DFT results

hcp Cd by r2SCAN meta-GGA (remark: doubtful: it relaxed to a cell whose proportions differ from the given one's by over 8%; without LO-TO splitting) → highest zone-center phonon frequency 91 cm⁻¹
lonsdaleite Ge, +3.6% biaxial strain in the (0001) plane, other dimensions held by rev-vdW-DF2 → lowest optical phonon at the zone centre (negative if imaginary) 48.31 cm⁻¹
tetragonal Cu2CoTi (P4mm, no. 99), at 4.5 GPa by DFT (PBEsol) → volume 11.8 Å³ per atom
ZrTi2Mo2N5 (C2/m) by DFT (PBE) → shortest distance from Mo to its first shell of neighbours 2.086 Å, longest distance from Mo to its first shell of neighbours 2.306 Å
tetragonal SnF2, +3% uniaxial strain along [001] by DFT (PBEsol) → hole mass (harmonic mean over directions) 1.732 m_e, energy relative to the unstrained cell 0.901 meV/atom, uniaxial stress, positive in tension 0.823 GPa
InAuPdSn (P3m1), on the lattice of InAuNiSn by DFT (PBEsol) → resistivity times mean free path, ρλ (in the basal plane) 7.669 10⁻¹⁶ Ω m², resistivity times mean free path, ρλ (along c) 15.66 10⁻¹⁶ Ω m²
trigonal VAsBr (P3m1, no. 156) by optB88-vdW → net magnetic moment 0.25 μB per atom
monoclinic Ti5CN4 (C2/m, no. 12), -3% biaxial strain in the (001) plane by DFT (PBEsol) → volume 9.0 Å³ per atom
Hf2CoNi3Si4 (C222) by DFT (PBE) → formation energy -0.75 eV per atom
rhombohedral FeBiS3 (R3m, no. 160) by DFT (PBE) (remark: doubtful) → net magnetic moment 0.54 μB per atom
tetragonal Pd4CaBaSb4 (I4/mmm, no. 139) by DFT-LDA → density of states within about 0.2 eV of the Fermi level 0.387 states/eV per atom
orthorhombic SnGeSi2O8 (Cmm2, no. 35), -2% uniaxial strain along [100] by DFT (PBE) → energy relative to the unstrained cell 5.138 meV/atom, uniaxial stress, positive in tension -8.521 GPa
rhombohedral AlY3O6 (R3, no. 146), +0.8% biaxial strain in the (0001) plane by CHGNet 0.3.0 (machine-learned potential) → energy relative to the unstrained cell 1.432 meV/atom, mean in-plane stress, positive in tension 2.171 GPa
A-type Y2O3 (P-3m1), +1% biaxial strain in the (0001) plane, other dimensions held by HSE06@PBE → computed band gap 5.82 eV [measured: unstrained Y2O3 (bixbyite, Ia-3): band gap 5.5 eV]
orthorhombic Sn2Fe (Fmmm, no. 69), +1% uniaxial strain along [001] by DFT (PBE) → volume 19.2 Å³ per atom [measured: unstrained Sn2Fe (I4/mcm): volume 18.92 Å³/atom (295 K, diffraction)]
InGa5Al2P8 (Cm) by PET-OMat-S+D3(BJ) (machine-learned potential) → elastic Debye temperature 413.2 K